{"formula": "AlN (aluminium nitride)", "sg": "#225", "xc": "r2SCAN", "mean atomic volume [Å³/atom]": 8, "experiment": "AlN (P63mc): volume 10.43 Å³/atom (diffraction)"}